Simulation summary

| Formula | Space group | Case | Functional | Remark | CBM depth below vacuum [eV] | measured |
|---|---|---|---|---|---|---|
| Sn2PbSeTe2 | P3m1 | (11-20) surface, 6.6 Å film | PBEsol | - | 4.10 | - |
| rhombohedral Bi2GeTe4 | R3m, no. 160 | two-dimensional (2D) nanosheet, 1 layer | PBE | doubtful | 4.88 | - |
| BiSI | Pnma | (010) surface, 6.2 Å film | PW91 | - | 4.06 | BiSI (Pnma): electron affinity = 4.3 eV (film, nanostructure, UPS ionisation energy minus optical gap) |
| monoclinic GaIn3Se3Te | Cm, no. 8 | two-dimensional (2D) nanosheet, 1 layer | PBE+D3(BJ) | doubtful | 4.29 | - |
| In3Sb3SeS2Te6 | - | sheet | HSE06 | doubtful | 4.97 | - |
| monoclinic Al2GeO7Si | Cm, no. 8 | (010) surface, 3.9 Å film | PBEsol | - | 4.53 | - |
| rhombohedral Ge3Si | R3m, no. 160 | (11-20) surface, 7.9 Å film, hydrogen-capped | LDA | - | 3.50 | - |
| chalcopyrite copper gallium diselenide | - | (110) surface, 4.0 Å film | PBEsol | - | 3.73 | CuGaSe2 (I-42d): electron affinity = 4 eV |
| monoclinic O3ScY | C2/m, no. 12 | (100) surface, 5.8 Å film | PBEsol | - | 1.95 | - |
| rock-salt RbH | Fm-3m | (110) surface, 4.2 Å film | PBEsol | - | 0.88 | - |
| trigonal AlN2Sc | P3m1, no. 156 | (11-20) surface, 5.0 Å film | PBE | - | 2.57 | - |
| monoclinic MgTiO3 (magnesium titanate) | C2/m, no. 12 | (001) surface, 11.8 Å film | PBE | - | 5.56 | - |
| wurtzite cadmium selenide | - | (10-10) surface, 14.9 Å film | PBEsol | - | 4.67 | CdSe (hexagonal, P63mc): electron affinity = 4.95 eV |
| cubic K2S (potassium sulfide) | Fm-3m, no. 225 | (111) surface, 12.7 Å film | r²SCAN | - | 0.78 | - |
| monoclinic ClKO3 | P2_1/m, no. 11 | (010) surface, 16.8 Å film | r²SCAN | - | 1.25 | - |
| Hf4S3Se5 | - | two-dimensional (2D) nanosheet | HSE06 | - | 4.81 | - |